LiFe2F6 (P42nm)
functional: Boltzmann equation in r²SCAN+U
remark: without scattering by spins
ratio of κ_ph along the most conductive direction to that along the least conductive (300 K, Boltzmann equation, r²SCAN+U): 1.30
lattice thermal conductivity along the least conductive direction at 300 K (BTE, r2SCAN+U): 2.75 W/m-K
r2SCAN+U direction-averaged lattice thermal conductivity κ_L at 300 K: 3.31 W/m-K

La2 N3 Si1 (Cmce)
functional: HSE06
mean free path above which phonons carry half of the heat at 300 K (Boltzmann transport, HSE06): 2.2 nm
HSE06-BTE ratio of four-phonon to total scattering for heat-conducting modes at T = 300 K: 18.9 %

Be2 Cd1 Se3 (Fdd2)
functional: r²SCAN+rVV10
V/N: 20.3 A^3/atom

C1 P2 Sc6 (P21/c)
functional: PBEsol
formation energy from the elements: -0.94 eV atom⁻¹

Bi3 La1 Te6 (P21/m), (001) facet
functional: r²SCAN+rVV10
surface energy σ: 0.37 J m-2

Hf2 Mo1 O6 (P-1)
functional: r²SCAN+U
bulk modulus: 239 GPa

Mg2 O8 Te3 (C2/c)
functional: HSE06
V/N: 14.8 A^3/atom

As1 Au1 Se1 (Pca21)
functional: perturbation theory (r²SCAN)
high-frequency dielectric constant ε_∞ used in the AMSET calculation: 15.6

SrPd2Ag3 (P6/mmm)
functional: r2SCAN
calculated electronic band gap: 0.00 eV

beta-Sr2SiO4 (P21/c)
functional: HSE06
V/N: 14.1 A^3/atom

Cu2MgGeSeS3 (Cm)
functional: HSE06
calculated electronic band gap: 1.80 eV

NbAs (Pnma)
functional: r2SCAN
volumetric mass density: 7.71 g cm⁻³
energy relative to competing phases: 68 meV/atom
DOS at the Fermi level: 0.36 per eV per atom
experimental value: NbAs (tetragonal, I41md): density = 7.93 g/cm³

Ca2 O3 Y1 (Immm)
functional: r²SCAN with the coupling to phonons
γ (r2SCAN, with SOC correction if any): 4.50 mJ/(mol K²)

W3Al2C (P4132), (221) surface
functional: r2SCAN
surface energy σ: 2.21 J m-2

Bi1 Ni1 Se1 (P213)
functional: r2SCAN
volumetric mass density: 9.57 g cm⁻³
energy relative to competing phases: 14 meV/atom
atomization energy per atom: 3.40 eV atom⁻¹
DOS at the Fermi level: 0.46 per eV per atom

Sc2 Sn1 Te4 (C2/m)
functional: r2SCAN
formation energy from the elements: -1.08 eV atom⁻¹

Al1 Ge1 Nd1 (I41md), (105) facet
functional: r2SCAN
surface energy σ: 1.08 J m-2

WC-type MoC
functional: HSE06, intrinsic part, bands filled at 300 K
spin Hall conductivity (HSE06): -38 ħ/e S/cm
unconventional spin Hall conductivity (HSE06, spin polarisation along the spin flow): 132 ħ/e S/cm

Hf1 O6 Si2 (P42/mnm)
functional: r2SCAN
bulk modulus: 270 GPa

tetragonal LaVO4 (I41/amd)
functional: strained cells' levels (r²SCAN, without spin-orbit coupling)
CBM deformation potential E_def: 0.8 eV

chalcopyrite CuGaTe2 (I-42d), temperature: 300
functional: Boltzmann equation in the hybrid HSE06
average lattice thermal conductivity at 300 K from the Boltzmann transport equation (HSE06): 9.92 W/m-K
min. principal κ_L (300 K, BTE, HSE06): 9.75 W/m-K
lattice thermal conductivity anisotropy ratio κ_max/κ_min at 300 K (BTE, HSE06): 1.05
mean ratio of phonon linewidth to phonon frequency at 300 K from the Boltzmann equation with HSE06 force constants: 1.10 %
relative weight of the Wigner coherence term in κ_lat at 300 K (BTE with the HSE06 hybrid functional): 1.00 %
experimental value: thermal conductivity = 7.4 W/(m K) (300 K)

Ba2HgI6 (P21/c)
functional: r²SCAN+rVV10
remark: without LO-TO splitting
maximum zone-center phonon frequency (no LO-TO splitting): 156 1/cm

B1 Cs1 Li2 S3 (Pnma)
functional: HSE06+D3
total magnetic moment per atom: 0.00 μB per atom

Ta6AlC4 (Cmcm)
functional: r2SCAN
modulus of elasticity in shear: 153 GPa
Young's modulus (Y): 382 GPa

Cl1 In1 S1 (Pmmn)
functional: r²SCAN+rVV10
total magnetic moment per atom: 0.00 μB per atom

Ag2 Ge1 In2 S6 (Cc)
functional: r²SCAN+rVV10
total magnetic moment per atom: 0.00 μB per atom

BaCd(CO3)2 (R-3)
functional: r²SCAN with the gap of HSE06, with independent particles
optical constant k of the film at 193 nm: 0.04
refractive index n of the film at 193 nm: 1.97

K1 Pt2 Se3 (R-3m)
functional: Boltzmann equation in r²SCAN
coherence fraction κ_C/(κ_P + κ_C) at 300 K from r2SCAN BTE calculations: 3.76 %
lattice thermal conductivity anisotropy ratio κ_max/κ_min at 300 K (BTE, r2SCAN): 6.29
lattice contribution to the thermal conductivity along the least conducting axis at 300 K, calculated by solving the BTE with the r²SCAN functional: 0.64 W/m-K
average frequency-normalised phonon broadening at 300 K at the r2SCAN level: 1.3 %
average lattice thermal conductivity at 300 K (r2SCAN): 2.91 W/m-K

Ag2 Cd1 S3 Se1 Sn1 (Cm)
functional: r2SCAN
ion-clamped dielectric constant: 7.41

LiBO2 (I-42d)
functional: r²SCANh
remark: without LO-TO splitting
maximum zone-center phonon frequency (no LO-TO splitting): 984 1/cm

Ag2 As1 Cu1 S4 (I-4)
functional: r²SCAN with independent particles and HSE06's gap, where absorption reaches 1 per μm
absorption onset (α = 1 μm⁻¹): 1.57 eV

Hg1 Re1 Ti2 (Fm-3m), spin-orbit: if heavy
functional: Ziman's formula (on r²SCAN's electron-phonon coupling, with PBEsol's spin-orbit correction)
temperature coefficient of the phonon-limited resistivity at 300 K (r2SCAN, with any spin-orbit correction): 0.367 % per K